Calculations on YPtGe2 (Cmcm, orthorhombic) with DFT-r2SCAN yield a unscreened plasma energy of free electrons of 4.43 eV, a least unscreened plasma energy over polarisations of 3.11 eV, a lowest plasmon of 16.58 eV, a sunlight absorbed by an opaque piece of 42 %, a daylight through a 10 nm film of 28 % and a width of hyperbolic range of 0.00 eV.
Calculations on FeIn2Se4 (I-4, tetragonal) with DFT-HSE06 yield a calculated least direct gap of 2.14 eV.
Calculations on PbVF5 (I4/m, tetragonal) with r²SCAN+U yield a distance to the next valence band of its spin of 0.00 eV and a distance to the valence top of the other spin of 0.00 eV.
Calculations on the Mössbauer hyperfine parameters of 189Os in DyOsB2 (Pnma, orthorhombic) with DFT-r2SCAN yield an isomer shift against a source of ¹⁸⁹Ir (Os) of -0.04 mm/s.
Calculations on TlSrCuCl4 (P21/m, monoclinic) with r²SCAN+rVV10 yield a nearest neighbours (Cu–Cl) of 2.23 Å, a nearest neighbours (Sr–Cl) of 2.87 Å and a nearest neighbours (Tl–Cl) of 3.12 Å.
Calculations on Y2Ag3BiS6 (C2/m) with DFT-HSE06 yield a calculated least direct gap of 2.33 eV, a calculated band gap with spin-orbit coupling of 1.54 eV and a calculated least direct gap with spin-orbit coupling of 1.93 eV.
With DFT-r2SCAN, we obtain for NbZnAl2 (I-4m2, tetragonal) a plasma frequency of 4.27 eV, a rms Fermi velocity of 5.56 ×10⁵ m/s, a resistivity times mean free path of 15.6 ×10⁻¹⁶ Ω m², a lowest plasma frequency of 4.20 eV, a highest plasma frequency of 4.40 eV and a resistivity times mean free path along best axis of 14.3 ×10⁻¹⁶ Ω m².
Calculations on TaCrP (Pnma, orthorhombic) with DFT-r2SCAN yield a sizes of spin moments (with spin-orbit coupling, Cr) of 1.67 μB and a net spin moment (with spin-orbit coupling) of 1.77 μB per formula unit.
Calculations on ZrMoFe4 (F-43m, cubic) with DFT-r2SCAN yield a mean Bader charge (Zr) of 1.50 e, a mean Bader charge (Mo) of -0.06 e and a mean Bader charge (Fe) of -0.36 e.
With DFT-r2SCAN, we obtain for Ti3WNi2 (P4/mmm, tetragonal) a reflectance (450 nm) of 54 %, a reflectance (550 nm) of 53 %, a reflectance (633 nm) of 57 % and a reflectance (650 nm) of 57 %.
Calculations on BaMgGe (P63/mmc) with DFT-r2SCAN yield a hole mass (in the ab plane) of 0.22 m_e and a hole mass (along c) of 0.65 m_e.
Calculations on MgCu8Sn3 (P3m1) with DFT-r2SCAN yield a resistivity times mean free path along worst axis of 16.1 ×10⁻¹⁶ Ω m².
Calculations on Mg3Ni2Cu (Cmmm) with DFT-r2SCAN yield a mean Bader basin volume (Mg) of 5.5 Å³, a mean Bader basin volume (Ni) of 23.2 Å³ and a mean Bader basin volume (Cu) of 22.2 Å³.
With r²SCAN+U+rVV10, we obtain for K5CrCl8 (Cmmm, orthorhombic) a net moment of 0.21 μB/atom.
Calculations on C24H36N2NiO8 (P1) with r²SCAN+rVV10 shifted to the HSE06 gap yield a refractive index at 589 nm (at 3° from b) of 1.61, a refractive index at 589 nm (at 36° from a) of 1.65 and a refractive index at 589 nm (at 34° from c) of 1.68.
Calculations on Y5ZrZn6 (Cmmm, orthorhombic) with DFT-r2SCAN yield a net moment of 0.00 μB/atom.
Calculations on AgMnBr3 (C2/m, monoclinic) with r²SCAN+U+rVV10 yield a volume of 26.5 Å³/atom.
Calculations on LaRu2Zn2C (P4/mmm, tetragonal) with DFT-r2SCAN yield an interband ε2 (0.5 eV) of 23, an interband ε2 (0.75 eV) of 34, an interband ε2 (1 eV) of 34, an interband ε2 (1.25 eV) of 30, an interband ε2 (1.5 eV) of 21 and an interband ε2 (2 eV) of 16.
With DFT-r2SCAN, we obtain for LiGdOS (P4/nmm, tetragonal) an energy of formation of -2.66 eV/atom.
Calculations on Nb4GaC2 (Cmcm, orthorhombic) with DFT-r2SCAN yield a nearest neighbours (Nb–C) of 2.17 Å and a nearest neighbours (Nb–Ga) of 2.59 Å.
Calculations on La3Pd8Ag (R3m, rhombohedral) with DFT-r2SCAN yield an electrons per atom (filled shells, La 5d) of 2.1, a band centre from the Fermi level (filled shells, La 5d) of -2.85 eV, an electrons per atom (filled shells, La 4f) of 0.2, a band centre from the Fermi level (filled shells, La 4f) of -2.43 eV, an electrons per atom (filled shells, Pd 4d) of 9.3 and a band centre from the Fermi level (filled shells, Pd 4d) of -2.93 eV.
With DFT-r2SCAN, we obtain for Ba3AlO4 (Pnma, orthorhombic) a mean Bader basin volume (Ba) of 26.9 Å³, a mean Bader basin volume (Al) of 3.5 Å³ and a mean Bader basin volume (O) of 16.7 Å³.
With DFT-r2SCAN, we obtain for Tm4(Te4O10)(SO4)4 (P-1) an elastic constant (C24) of -1.6 GPa, an elastic constant (C25) of -3.9 GPa, an elastic constant (C26) of 15.3 GPa, an elastic constant (C34) of -8.2 GPa, an elastic constant (C35) of -4.6 GPa and an elastic constant (C36) of 9.8 GPa.
Calculations on C16H22La2O14P4 (P-1, triclinic) with r²SCAN+rVV10 yield an electron density of states mass of 5.2 m_e, an effective density of conduction states at 300 K of 3e+20 per cm³, a distance to the next conduction band of 0.04 eV, a hole mass of 7.7 m_e, a hole density of states mass of 9.2 m_e and an effective density of valence states at 300 K of 7e+20 per cm³.
With DFT-HSE06, we obtain for CaPdVO5 (P-1, triclinic) a calculated least direct gap of 1.08 eV.
Calculations on Ca2Ni3Ir (R-3m) with DFT-r2SCAN yield a net moment of 0.05 μB/atom.
With DFT-r2SCAN, we obtain for Hf4Co3Ni (R-3m, rhombohedral) a resistivity times mean free path along worst axis of 15.0 ×10⁻¹⁶ Ω m² and a spin polarisation of current of 43 %.
Calculations on RhTe2Br (C2/m, monoclinic) with r²SCAN+rVV10 shifted to the HSE06 gap yield a calculated onset above band gap of 0.70 eV, an onset of direct absorption at 10 per μm of 1.71 eV, a direct absorption at 589 nm of 29 per μm and an efficiency of an ideal solar cell 0.5 μm thick by direct absorption of 9.9 %.
With DFT-r2SCAN, we obtain for Sr2Pb3 (P4/mbm, tetragonal) a volume of 34.9 Å³/atom. Experiment gives it a volume of 34.18 Å³/atom (293 K, diffraction).
With DFT-r2SCAN, we obtain for MgAm2(BO3)2 (C2/m, monoclinic) a magnetisation of 1.30 T.
With DFT-r2SCAN, we obtain for YSc2HfAs4 (P2/m, monoclinic) a mean Bader charge (Y) of 1.76 e, a mean Bader charge (Sc) of 1.66 e, a mean Bader charge (Hf) of 1.83 e and a mean Bader charge (As) of -1.73 e.
Calculations on Am6ReO12 (R-3, rhombohedral) with DFT-r2SCAN yield a mean Bader basin volume (Am) of 17.5 Å³, a mean Bader basin volume (Re) of 10.6 Å³ and a mean Bader basin volume (O) of 13.4 Å³.